Computed values

AgLiCO₃ (P1), P1 atomic arrangement with 67% mixed pairs; PBEsol; volume 12 Å³ per atom
nickel phosphorus trisulfide (C2/m); HSE06; calculated smallest direct gap 2.985 eV; largest spin moment on one atom 1.496 μB; vs lab value: band gap 1.6 eV (monoclinic, approximate), ordered moment 1.05 μB (monoclinic layered honeycomb, for Ni, quoted from earlier experiment)
SnMg₃Se₂Te₂ (Pmmm), +1.5% strain applied along the [001] axis; PET-OMAD-S (machine-learned potential); energy relative to the unstrained cell 1.272 meV/atom; uniaxial stress, positive in tension 1.098 GPa
manganese silicon nitride (Pna2₁); LDA; electron effective mass 2.93 electron masses
In₂SeS (P-6m2), -1.5% strain applied along the [11-20] axis; LDA; electron effective mass 0.08 electron masses
SnTi₂Ba₃O₉ (Cmm2), -1.2% strain applied along the [010] axis; r2SCAN; lattice constant a 5.706 Å; lattice constant b 16.89 Å; lattice constant c 4.144 Å; density 6.408 g/cm³; mean distance to the nearest neighbour 2.112 Å; shortest distance from O to its first shell of neighbours 1.834 Å
GeSb₂Se₂Te₂ (R3m); rVV10 (remark: without LO-TO splitting); highest zone-center phonon 182 cm⁻¹
SnCa₆GeO₂ (P4/mmm), ε_biax = -1.2% in the (001) plane; LDA; volume 20 Å³ per atom
GaPbAg₄La₂ (R-3m), applied [1-100]–[0001] shear of +3.6%; AM05; density of states within about 0.2 eV of the Fermi level 0.273 states/eV per atom
calcium manganite (Pm-3m), at 2.5 GPa; mBJ; magnetic moment 0.0 μB per atom
C15 Al₂Ca (Fd-3m), ε_biax = +2% in the (001) plane; LDA; calculated band gap 0.0 eV
MoTiS₄ (P-6m2), at 4 GPa; GFN1-xTB (tight binding); volume 17 Å³ per atom